Computed values

L12 Fe3Ga (Pm-3m), (111) surface, 8.3 Å film
functional: r2SCAN+rVV10
work function: 4.8 eV

NbTaAsP (010) surface (Pc, No. 7), slab thickness = 14.5 Å
functional: optB88-vdW
work function: 4.4 eV

MnP-type palladium monosilicide (100) surface, slab thickness = 11.2 Å
functional: DFT (PBE)
work function: 4.8 eV

ZnHf4Si (100) surface (I422, No. 97), slab thickness = 6.6 Å
functional: DFT (PBE)
work function: 3.1 eV

graphite (C) (P63/mmc), sheet, 1 layer
functional: DFT-LDA
remark: doubtful
work function: 4.5 eV
lab value: C (P63/mmc): work function 4.8 eV (film, 7 layers, Kelvin probe force microscopy in ultra-high vacuum)

NiTiGe2 (100) surface (Pmn2_1, No. 31), slab thickness = 3.9 Å
functional: DFT (PBE)
work function: 4.4 eV

tungsten phosphide, thin film exposing the (100) face, roughly 9 Å in thickness, outermost P sites occupied by Sb
functional: DFT (r2SCAN)
work function: 4.9 eV

CuMgAs (001) surface (P4/nmm, No. 129), slab thickness = 12.6 Å
functional: DFT (PBE)
remark: doubtful
work function: 3.3 eV

SnSi2CGe2 (100) surface (Imm2, No. 44), slab thickness = 7.7 Å
functional: DFT (PBEsol)
work function: 4.8 eV

NiAs-type chromium monotelluride (10-10) surface, slab thickness = 10.5 Å
functional: DFT (PBEsol)
work function: 4.6 eV

WTaGe2Si2 (010) surface (Amm2, No. 38), slab thickness = 9.3 Å
functional: DFT-LDA
work function: 4.6 eV

AlB2 (P6/mmm), (11-20) surface, 12.0 Å film
functional: RPBE
work function: 4.6 eV

Cu2Co (100) surface (I4/mmm, No. 139), slab thickness = 6.1 Å
functional: DFT (r2SCAN)
work function: 4.4 eV

CoFe3 (010) surface (Immm, No. 71), slab thickness = 4.0 Å
functional: DFT-LDA
work function: 4.6 eV

NiRuSi4 (101) surface (P4/mmm, No. 123), slab thickness = 12.8 Å
functional: DFT (r2SCAN)
work function: 5.1 eV

AlNbTiC (11-20) surface (P-6m2, No. 187), slab thickness = 4.6 Å
functional: DFT (r2SCAN)
work function: 3.7 eV